Calculated properties

| compound | symmetry | system | theory | remark | top zone-centre optical mode [1/cm] | experimental value |
|---|---|---|---|---|---|---|
| GaCo$_2$Ge | Fm$\bar{3}$m | +4.5% (001) biaxial strain, out-of-plane dimension fixed | r²SCAN | without LO-TO splitting | 190 | - |
| CuCNS | P63mc | - | r²SCAN | without LO-TO splitting | 2237 | CuCNS (3-layer polytype, R3m): highest zone-centre phonon = 2173 cm⁻¹ (powder, Raman) |
| zincblende MgSe | F$\bar{4}$3m | +2.25% (111) biaxial strain, out-of-plane dimension fixed | GGA-PBEsol | without LO-TO splitting | 254 | - |
| anti-ThCr2Si2-type BiGd$_2$O$_2$ | - | ε$_{biax}$ = +1% in the (001) plane | GGA-PBEsol | without LO-TO splitting | 492 | - |
| PdCo$_4$Fe | P3m1 | at the lattice parameters of FeCo$_4$Ni | r²SCAN | without LO-TO splitting | 300 | - |
| MgPd2Cd3 | P6/mmm | - | HSE | without LO-TO splitting | 235 | - |
| In4PSb3 | R3m | on the lattice of Ga4PSb3 | GGA-PBEsol | without LO-TO splitting | 355 | - |
| Ge$_5$C$_3$ | Cm | - | r²SCAN | without LO-TO splitting | 886 | - |